First-principles data

Q: What does PBE give for a Zn atom occupying a Mg lattice site (Zn_Mg) in MgAl3 (Cmmm) (on 1 of 8 sublattice sites)?
A: The ΔE_sub is -0.10 eV.

Task: estimate the MACE-MPA-0 (machine-learned potential) result for PdNiGeSi (Pmc2_1).
Answer: formation energy per atom -0.43 eV/atom

Task: estimate the rev-vdW-DF2 result for an ultrathin sheet of Sn4SSe2Te (Pm) (2 monolayers).
Answer: ionisation energy 4.27 eV

Task: estimate the LDA result for an ultrathin sheet of InSe (R3m) (3 monolayers) (remark: doubtful).
Answer: EA 4.88 eV
In experiments on InSe (layered, R3m), the electron affinity is 4.45 eV (few layers).

Task: estimate the PBEsol result for the HgZnO2(11-20) surface (P3m1) (5.0-Å-thick slab).
Answer: surface energy per unit area 0.42 J/m^2

Q: What does PBE give for a Mg atom occupying a Ga lattice site (Mg_Ga) (site 3 of 3) in InGa3As2Sb2 (P3m1) (biaxial ε_∥ = +1.6% on (0001), doping level 1/12)?
A: The unit-cell edge length a is 4.360 angstrom, the lattice constant c is 14.21 angstrom, the doped-site bond distance d_avg, averaged over the 4 nearest neighbours is 2.700 angstrom and the ΔV/V (per-atom volumes) is 0.472 %.

Q: What does MACE-MPA-0 (machine-learned potential) give for the (100) surface of GaAl2As3 (Imm2) (4.0 Å film)?
A: The surface energy per unit area is 0.60 J/m^2.

Task: estimate the PBEsol result for the neutral C vacancy (V_C) (site 2 of 3) in Si2GeC (P1) (calculated in a cell of 36 atoms).
Answer: average DOS within approximately ±0.4 eV of the Fermi level 0.149 states/eV per atom

Q: What does PBEsol give for the (001) surface of CoCu (P2/m) (18.2 Å film)?
A: The average DOS within approximately ±0.2 eV of the Fermi level is 0.888 states/eV per atom, the spin polarization ratio near the Fermi energy is -62.78 % and the largest on-site spin moment is 1.673 Bohr magnetons.

Q: What does r²SCAN give for the α-Mg3Bi2(11-20) surface (4.7-Å-thick slab)?
A: The surface energy per unit area is 0.40 J/m^2.

Task: estimate the LDA result for the AgSe(010) surface (C2/c) (4.1-Å-thick slab).
Answer: WF 5.45 eV

Q: What does PBE give for HfGe2Si3N8 (Cm) (remark: doubtful: it includes the strain energy of another functional's geometry)?
A: The mixing energy relative to Ge3Si3N8 and Hf3Si3N8 in the Imm2 structure is 74.29 meV atom⁻¹.

Task: estimate the r²SCAN result for a (10-10)-oriented surface of hexagonal diamond (C) (film thickness: 4.4 Å, termination: H) (remark: doubtful: it includes the strain energy of another functional's geometry).
Answer: E_surf with the bulk solid and H2 molecules as reference states -0.664 J/m^2

Q: What does HSE06 give for a sheet of H2FeO2 (P-3m1) (3 layers)?
A: The largest on-site spin moment is 3.507 Bohr magnetons.

Q: What does PET-MAD-S 1.6 (machine-learned potential) give for a Ga atom occupying an Al lattice site (Ga_Al) (next to 6 Al and 6 Ta) in Ta2HfAlC2 (P-6m2) (on 1 of 6 sublattice sites)?
A: The ΔE_sub is 0.09 eV.

Task: estimate the HSE06@PBE result for a sheet of SnSSe (P21/m) (1 layer).
Answer: computed minimum vertical band gap 1.872 eV

Task: estimate the PBE+D3(BJ) result for an ultrathin sheet of 4H-SnS2 (3 monolayers).
Answer: ionisation energy 6.66 eV
When SnS2 (P-3m1) is measured, the ionisation energy is 6.54 eV.

Q: What does PBE+D3(BJ) give for Nb2Sn2S5ClSe2 (P3m1) (intermediate defect pair)?
A: The unit-cell edge length a is 7.150 angstrom, the lattice constant c is 11.78 angstrom and the shortest Cl–Cl distance is 5.100 angstrom.

Q: What does PBE give for YTiO3 (R3c)?
A: The theoretical density is 5.034 g/cm^3, the average nearest-neighbour interatomic distance is 2.064 angstrom, the unit-cell edge length a is 5.482 angstrom, the lattice constant c is 14.05 angstrom, the average bond length from Y to its 6 closest atoms is 2.303 angstrom and the average bond length from Ti to its 6 closest atoms is 2.061 angstrom.

Q: What does PET-OMat-S (machine-learned potential) give for RuCuAl4 (R-3m) (remark: without LO-TO splitting)?
A: The top zone-centre optical mode is 306 cm-1.

Q: What does PBE0 give for Sc2YInO6 (R3)?
A: The computed VBM–CBM gap is 6.32 eV.

Q: What does PBEsol give for WSiC2 (P6_3mc)?
A: The computed VBM–CBM gap is 0.00 eV.

Task: estimate the PBEsol result for the BaHg(110) surface (Pm-3m) (11.6-Å-thick slab).
Answer: WF 2.62 eV

Q: What does PBE give for In5GaPSb2As3 (Cm)?
A: The average bond length from Sb to its 4 closest atoms is 2.819 angstrom and the average bond length from As to its 4 closest atoms is 2.662 angstrom.

Task: estimate the LDA result for the ZrTiGe2Si2(100) surface (C2) (8.7-Å-thick slab).
Answer: WF 4.28 eV

Q: What does r²SCAN give for a B atom occupying a C lattice site (B_C) (next to 2 Hf and 4 Ta) in HfTa3C4 (Pm-3m) (on 1 of 16 sublattice sites)?
A: The unit-cell edge length a is 4.511 angstrom, the doped-site bond distance d_avg, averaged over the 6 nearest neighbours is 2.257 angstrom and the ΔV/V (per-atom volumes) is 0.516 %.

Q: What does PBE+D3(BJ) give for an ultrathin sheet of WPBr (R3m) (5 monolayers)?
A: The cleavage energy is 1.21 J/m^2.

Q: What does r2SCAN+rVV10 give for an ultrathin sheet of Sn3SSe5 (P31m) (2 monolayers) (remark: doubtful)?
A: The EA is 5.36 eV.

Q: What does r²SCAN give for the R-Nb2O5(110) surface (3.7-Å-thick slab)?
A: The ionisation energy is 7.08 eV.
As measured, Nb2O5 (phase not stated) has an ionisation energy of 7.79 eV.

Q: What does PBE+D3 give for Cd substituting for Au in Rb3AuO2 (R-3c) (1 in 4) (remark: doubtful: the moment doesn't fit the electron count, so bands are partly filled on this k-mesh)?
A: The total spin moment per cell is 0.554 Bohr magnetons and the largest on-site spin moment is 0.089 Bohr magnetons.

Task: estimate the PBE result for HfTaSi (Fmmm).
Answer: unit-cell edge length a 5.159 angstrom, length of lattice vector b 8.824 angstrom, lattice constant c 9.123 angstrom, theoretical density 12.39 g/cm^3, average nearest-neighbour interatomic distance 2.668 angstrom and separation of the closest pair of atoms 2.580 angstrom

Task: estimate the WC result for a (010) slab of LaBO3 (about 8 Å thick, with selenium in place of the outermost oxygen).
Answer: computed VBM–CBM gap 1.64 eV